Simulation summary

HSE06 predicts that InNbF6 (indium niobium fluoride) (Fm-3m, cubic) (remark: without LO-TO splitting) has a highest zone-center phonon frequency of 682 cm⁻¹.

r²SCAN predicts that Bi2Te3 (R-3c) (remark: doubtful) has a mean electronic relative permittivity of 21.90 and a long-wavelength refractive index (mean over directions) of 4.680. As measured, Bi2Te3 (R-3m) has an electronic permittivity of 85 (single crystal, in the basal plane, infrared optics) and a refractive index of 9 (at 15000 nm).

PBEsol predicts that Ga3AlPAs3 (Pmm2) (-1.5% uniaxial strain along [010]) (remark: doubtful) has a static dielectric constant of 13.8.

LDA gives Ca3CdO4 (calcium cadmium oxide) (Pmmm, orthorhombic) (-1.5% biaxial strain parallel to (001)) a calculated smallest direct gap of 2.638 eV.